DFT results

At the PET-OMAD-S (machine-learned potential) level, TiMg6O8 (No. 225) (-1% uniaxial deformation along [001]) (remark: without LO-TO splitting) shows a maximum zone-center phonon frequency (no LO-TO splitting) of 644 cm⁻¹.
According to PET-OMat-S (machine-learned potential), Ni5Pt6Si (No. 65) (remark: without LO-TO splitting) has a maximum zone-center phonon frequency (no LO-TO splitting) of 276 cm⁻¹.
At the GGA-PBEsol level, MnAgF3 (No. 221) (remark: without LO-TO splitting) shows a maximum zone-center phonon frequency (no LO-TO splitting) of 452 cm⁻¹.
At the MACE-MPA-0 (machine-learned potential) level, InIr2Ti2 (No. 127) (remark: without LO-TO splitting) shows a maximum zone-center phonon frequency (no LO-TO splitting) of 283 cm⁻¹.
At the SevenNet-l3i5+D3(BJ) (machine-learned potential) level, Cd2SrBr6 (No. 12) (remark: without LO-TO splitting) shows a maximum zone-center phonon frequency (no LO-TO splitting) of 180 cm⁻¹.
According to PET-OMat-S (machine-learned potential), Au2Lu (No. 191) (+3.6% uniaxial deformation along [0001]) (remark: without LO-TO splitting) has a maximum zone-center phonon frequency (no LO-TO splitting) of 154 cm⁻¹.
At the GGA-PBEsol level, Lu3TlC (Pm-3m) (remark: without LO-TO splitting) shows a maximum zone-center phonon frequency (no LO-TO splitting) of 387 cm⁻¹.
According to PET-OMat-S (machine-learned potential), Mn2Mg2S3Se (No. 160) (remark: not the ground state; without LO-TO splitting) has a maximum zone-center phonon frequency (no LO-TO splitting) of 360 cm⁻¹.
At the PET-OMAD-S (machine-learned potential) level, AgGe2P3 (No. 44) (remark: without LO-TO splitting) shows a maximum zone-center phonon frequency (no LO-TO splitting) of 390 cm⁻¹.
According to r²SCAN, Al3MgSr (No. 119) (remark: without LO-TO splitting) has a maximum zone-center phonon frequency (no LO-TO splitting) of 349 cm⁻¹.
At the PET-OMat-S (machine-learned potential) level, Pt5NiZn4 (P4/mmm) (remark: without LO-TO splitting) shows a maximum zone-center phonon frequency (no LO-TO splitting) of 216 cm⁻¹.
According to PET-OMat-S (machine-learned potential), TiNbNi2Al4 (Pmm2) (remark: without LO-TO splitting) has a maximum zone-center phonon frequency (no LO-TO splitting) of 379 cm⁻¹.
According to GGA-PBEsol, NbMg3N3 (No. 63) (remark: without LO-TO splitting) has a maximum zone-center phonon frequency (no LO-TO splitting) of 820 cm⁻¹.
At the WC level, strontium orthosilicate (No. 139) (remark: without LO-TO splitting) shows a maximum zone-center phonon frequency (no LO-TO splitting) of 611 cm⁻¹.
In experiments on unstrained SiO2 (rutile (stishovite), P42/mnm), the highest zone-centre phonon is 967 cm⁻¹ (Raman scattering). According to r²SCAN, silica (No. 230) (under biaxial strain of +1.5% in the (111) plane, other dimensions fixed) (remark: without LO-TO splitting) has a maximum zone-center phonon frequency (no LO-TO splitting) of 1195 cm⁻¹.
According to GGA-PBEsol, Mg2BaSi2O7 (No. 15) (+2% uniaxial deformation along [100], cell otherwise fixed) (remark: without LO-TO splitting) has a maximum zone-center phonon frequency (no LO-TO splitting) of 1009 cm⁻¹.
According to GGA-PBEsol, Tl3RbI4 (No. 65) (remark: without LO-TO splitting) has a maximum zone-center phonon frequency (no LO-TO splitting) of 86 cm⁻¹.
At the PET-OMat-S+D3(BJ) (machine-learned potential) level, Zn3Cd3S2Te4 (No. 6) (remark: without LO-TO splitting) shows a maximum zone-center phonon frequency (no LO-TO splitting) of 291 cm⁻¹.
According to MACE-MPA-0 (machine-learned potential), HgLi2SiSe4 (No. 121) (remark: without LO-TO splitting) has a maximum zone-center phonon frequency (no LO-TO splitting) of 391 cm⁻¹.
According to PET-OMat-S (machine-learned potential), In2Hf3N4 (P-3m1) (remark: without LO-TO splitting) has a maximum zone-center phonon frequency (no LO-TO splitting) of 401 cm⁻¹.
At the PET-OMat-S (machine-learned potential) level, Pb6SSe4Te (No. 156) (remark: without LO-TO splitting) shows a maximum zone-center phonon frequency (no LO-TO splitting) of 190 cm⁻¹.
According to GGA-PBEsol, α-alane (AlH3) (P = 15 GPa) (remark: without LO-TO splitting) has a maximum zone-center phonon frequency (no LO-TO splitting) of 2034 cm⁻¹.
According to PET-MAD-S 1.6 (machine-learned potential), Ti6Sn2As (P-62m) (remark: without LO-TO splitting) has a maximum zone-center phonon frequency (no LO-TO splitting) of 312 cm⁻¹.
At the r²SCAN level, PuCsCO5 (No. 194) (remark: doubtful; without LO-TO splitting) shows a maximum zone-center phonon frequency (no LO-TO splitting) of 1478 cm⁻¹.